formula  space group  case  observed  theory  remark  calculated minimum direct band gap [eV]
B2CS  R3m, no. 160  pressurized to 4.5 GPa  -  PW91  -  2.917
Se  P3121  -  smallest direct gap = 1.95 eV (at an unstated temperature)  r2SCAN+rVV10  -  1.227
Zn2Hg3Cd3Se8  Cmm2, no. 35  -  -  HSE  -  1.078
SnSSe  -  two-dimensional (2D) nanosheet  -  r²SCAN  -  1.777
HfGe4SiN8  R3m  -0.8% biaxial strain in the (10-10) plane  -  HSE06@PBE  -  3.236
YAlO3 (yttrium monoaluminate)  I4/mcm, no. 140  -  -  PBE0@PBE  -  6.295
B6P3AsSb2  Pm, no. 6  -  -  r2SCAN0  -  2.041
InGaSe2  P-6m2  on the lattice of InGaS2  -  HSE  -  1.827
PbBr2  Cmce  -  PbBr2 (Pnma): band gap = 4.1 eV (8 K, two-photon excitation spectroscopy)  GW (G₀W₀@PBE)  -  3.756
YInO3 (yttrium indate)  R32, no. 155  -  -  r²SCAN  -  3.441
AlGa3In2P6  P3m1, no. 156  -  -  PBE0@PBE  -  2.300
diamond (carbon)  -  (111) biaxial strain, ε = +0.5%  C (Fd-3m): smallest direct gap = 7.06 eV (extrapolated to 0 K, by spectroscopic ellipsometry, on type IIa diamond, or 7.14 eV by another analysis of the spectra)  HSE06@PBE  -  6.852
SnZrHf2O8  R3m, no. 160  -  -  HSE  -  4.524
zinc-blende BP  F-43m  -  BP (F-43m): smallest direct gap = 4.25 eV (film, photo- and electroreflectance)  PBE+D3(BJ)  -  3.463
ZnPbSeTe  P3m1, no. 156  -  -  PW91  -  1.472
tetragonal barium metatitanate  -  +1% biaxial strain in (001), no Poisson relaxation  unstrained BaTiO3 (tetragonal, P4mm): smallest direct gap = 3.13 eV (single crystal, 298 K, from k^2 extrapolation, optical absorption edge)  GW (G₀W₀@LDA)  -  3.759
Y2ScNbO7  Cm  -  -  r²SCAN  -  4.708
Zr2Sr3O7  I4/mmm, no. 139  in the Sr3Ru2O7 lattice  -  r²SCAN  -  4.087
GePb2O6  C2, no. 5  -  -  HSE06@PBE  -  1.362
Ge2N2O  Cmc21  -  -  LDA+U  -  2.718
InAl5As3P3  P1, no. 1  +2.4% [100] uniaxial strain  -  PBE0@PBE  -  2.953
antifluorite Li2S  Fm-3m  -2% biaxial strain in the (001) plane  -  DFT-LDA  -  4.291
NbP  I41md  -3% biaxial strain in the (110) plane  -  GGA-PBE  doubtful: the gap is so narrow that the bands may be crossed or inverted  0.018
MgCdSnGeO6  R3  -3% biaxial strain in the (0001) plane  -  optB88-vdW  -  1.912
4H-carborundum  -  (0001) biaxial strain, ε = +0.5%  unstrained SiC (cubic, F-43m): smallest direct gap = 6.0 eV (300 K)  HSE06@PBE  -  4.435
tetragonal PbTiO3  P4mm  +3% biaxial strain in the (110) plane, other dimensions held  -  GGA-PBE  -  2.286
ordered WS0.25Se1.75  P3m1, no. 156  +3.6% [1-100] uniaxial strain  -  GGA-PBE  -  0.898
Pb3ZrTi2O9  P4mm  +1% biaxial strain in the (001) plane  -  HSE  -  3.193
ordered InSe0.5S0.5  Pm, no. 6  uniaxially strained by -3% along [100], zero transverse strain  -  HSE06@PBE  -  1.406
ordered Sn0.5Ge0.5O2  I41/a, no. 88  -  -  HSE06@PBE  -  2.975
ordered Sc0.5In0.5N  P4/mmm, no. 123  -  -  HSEsol  -  2.030
Al2GaAs3  I-4m2, no. 119  +2% biaxial strain in (001), no Poisson relaxation  -  HSE06@PBE  -  1.435